According to PBEsol+DMFT, cubic Ca4Co [#221] has a theoretical band gap of 0.00 eV.
According to HISS, orthorhombic Ba6NaCd2In3 [#71] has a theoretical band gap of 0.00 eV.
According to HSE06, orthorhombic Ge2SiC [#25] (+3% biaxial strain in the (001) plane, other dimensions held) has a theoretical band gap of 0.00 eV.
According to r²SCAN, tetragonal LaNbO4 (lanthanum orthoniobate) [#141] has a theoretical band gap of 4.68 eV. In experiments on LaNbO4 (monoclinic fergusonite, C2/c), the band gap is 4.35 eV (powder, UV-vis diffuse reflectance).
At the WC level, tetragonal Y3Ru2In [#123] (+1% biaxial strain in the (110) plane) shows a theoretical band gap of 0.00 eV.
At the LDA level, tetragonal Ba2Cd2P2O [#139] (on the lattice of Ba2Sr2P2O) shows a theoretical band gap of 0.00 eV.
According to HSE06, orthorhombic SnTe (stannous telluride) [#36] has a theoretical band gap of 0.55 eV. In experiments on SnTe (rock salt, Fm-3m), the band gap is 0.18 eV.
At the r2SCAN+rVV10 level, Pb6S2Te3Se [Cm] (remark: doubtful: the cells may differ in a second way, such as a distortion that only some of them made, so their differences needn't come from the stated change) shows a theoretical band gap of 0.88 eV.
According to HISS, trigonal Mg2Hg4Se5Te [#156] has a theoretical band gap of 0.39 eV.
At the HSE06 level, orthorhombic Mn2SnO4 (manganese orthostannate) [#65] shows a theoretical band gap of 2.82 eV.
According to HSE06, cubic InVO4 (indium orthovanadate) [#216] (on the lattice of InTaO4) has a theoretical band gap of 4.49 eV.
At the HSE06 level, monoclinic Si2GeC [#8] shows a theoretical band gap of 0.00 eV.